{"formula": "Pt7PdGeSi7", "sg": "No. 6", "case": "uniaxial strain ∥ [001]: +1.5%, transverse dimensions constant", "xc": "rev-vdW-DF2", "calculated VBM–CBM gap [eV]": 0.00}
{"formula": "TiVSiGe", "sg": "No. 25", "xc": "PBEsol", "calculated VBM–CBM gap [eV]": 0.00}
{"formula": "barium calcium zirconium oxide BaCaZr2O6", "sg": "No. 123", "xc": "AM05", "calculated VBM–CBM gap [eV]": 3.21}
{"formula": "NaCl-type barium telluride", "case": "uniaxial strain ∥ [111]: -4.5%, transverse dimensions constant", "xc": "B3PW91", "calculated VBM–CBM gap [eV]": 2.18}
{"formula": "yttrium aluminum gallium nitride YAlGa2N4", "sg": "No. 82", "xc": "WC", "calculated VBM–CBM gap [eV]": 1.95}
{"formula": "strontium hafnium bismuth antimonide SrHfBi2Sb4", "sg": "No. 123", "case": "ε_biax = +2% in the (001) plane", "xc": "r²SCAN", "calculated VBM–CBM gap [eV]": 0.00}
{"formula": "W4Se7Te", "sg": "No. 156", "case": "ε_biax = +3% in the (0001) plane", "xc": "HSE06@PBE", "calculated VBM–CBM gap [eV]": 0.89}
{"formula": "scandium gallium nitride Sc3GaN4", "sg": "No. 123", "case": "sheared by +3.6% between the [100] and [001] axes", "xc": "PBE0", "calculated VBM–CBM gap [eV]": 1.88}
{"formula": "gadolinium ruthenium germanide GdRu2Ge2", "sg": "No. 139", "case": "ε_biax = -1% in the (001) plane", "xc": "PBEsol", "calculated VBM–CBM gap [eV]": 0.00}
{"formula": "BTO (BaTiO3)", "sg": "No. 38", "xc": "PBEsol", "calculated VBM–CBM gap [eV]": 2.05, "measured": "BaTiO3 (tetragonal, P4mm): band gap = 3.3 eV"}
{"formula": "LiZnN", "sg": "F-43m", "case": "+1.6% biaxial strain in the (110) plane, other dimensions held", "xc": "PBE+D3", "calculated VBM–CBM gap [eV]": 0.54, "measured": "unstrained LiZnN (F-43m): band gap = 1.91 eV (at an unstated temperature)"}
{"formula": "GeSb2Se4", "case": "2D sheet, in-plane εxx = εyy = +1.5%", "xc": "rVV10", "calculated VBM–CBM gap [eV]": 0.00}